* Si(O)(O)–O–Si(O)(O) dimer capped with H3C (left) and OH (right) under +0.5% strain: VASP (PBE, half hole) O 1s shift 1.46 eV, Si 2p shift of the right atom 4.07 eV
* Σ5(310) Ag boundary containing Be solute: PBE boundary energy -0.069 J/m², work of separation 1.76 J/m², segregation energy of the least bound solute -1.01 eV, boundary expansion 0.537 Å
* KAgCa2Cl6 in #26: r2SCAN+rVV10 energy of formation -2.3 eV per atom
* La3GdO6 in #6: r2SCAN largest atomic moment 6.85 μB, magnetisation 0.00 T, lead of parallel spins over the best other order -1 meV per magnetic atom
* LiPmF4 in #88: r2SCAN energy of formation -4.0 eV per atom
* ordered Cd0.8Zn0.2 in #164: r2SCAN+rVV10 theoretical band gap 0.0 eV
* SrAs2O6 in P-31m: rev-vdW-DF2 theoretical least direct gap 3.73 eV
* Li2Hf5(CN2)2N6 in #164: r2SCAN volume 12 Å³ per atom
* TiCuGe2 in #129: r2SCAN net moment 0.0 μB per atom
* Ba4Sr2Al9 in R-3m: r2SCAN energy of formation -0.3 eV per atom
* Cs2IBr in Fm-3m, Ba on Cs's site: the study of a defect in HSE06 (on r2SCAN+rVV10's structures) donor level below the conduction-band bottom, by HSE06 0.30 eV, defect's deepest level by HSE06, from the nearer band edge 0.30 eV
* Cr5Ge3 in I4/mcm: r2SCAN largest atomic moment 3.04 μB, magnetisation 0.00 T, size of the spin polarisation at Fermi level 0.0 %
* L12 NbZn3 in Pm-3m, (100) surface: PBE surface energy 1.8 J/m²
* Li3TaO4 in C2/m: r2SCAN+rVV10 volume 9 Å³ per atom [experimental value: Li3TaO4 (C2/c): volume 9.43 Å³/atom (293 K, diffraction)]
* TlTeF5 in #11: r2SCAN net moment 0.0 μB per atom
* ErNiBi in F-43m: LDA energy of formation -0.8 eV per atom
* BeZnAl6As8 in #156: r2SCAN volume 22 Å³ per atom
* CaBe2Ge2-type YIr2Si2, compare: structure: LDA volume in LDA 16.05 Å³ per atom, formation energy in LDA -1.113 eV per atom [experimental value: volume 16.12 Å³/atom (293 K, diffraction)]
* rhombohedral BaTiO3 in #160: r2SCAN+rVV10 density 6.03 g/cm³, energy above competing phases -49 meV/atom, cohesive energy 6.63 eV/atom [experimental value: BaTiO3 (tetragonal, P4mm): density 6.02 g/cm³ (calculated from crystal structure)]
* YSb2O4Cl in #123, (0 0 1)-oriented surface: band alignment in G0W0 (on r2SCAN's bands) ionisation energy by G0W0 7.47 eV, electron affinity by G0W0 at the most stable face 5.31 eV
* ZnInIO6 in P42nm: HSE06+D3 volume 11 Å³ per atom
* Cu_(1−x)Zr_x (x = 0.18%) with 80 nm crystallites and Σ5(310) grain boundaries: PBE segregation energy -1.80 eV
* germanium containing 10^20.35 gallium atoms per cm³ as grown in a 10^−2.5 bar hydrogen ambient at 900 °C: our DFT code (r2SCAN) log10 of the holes per cm³ 20.35, acceptor level 0.00847 eV
* GaP with 45% GaAs, doped with 10^19.15 cm⁻³ Be, grown at 900 °C with anion share 0.5: VASP (PBEsol with hybrid band edges) log10 of the holes per cm³ 19.15, log10 of the compensating charge per cm³ 16.7, supersaturation -0.263 eV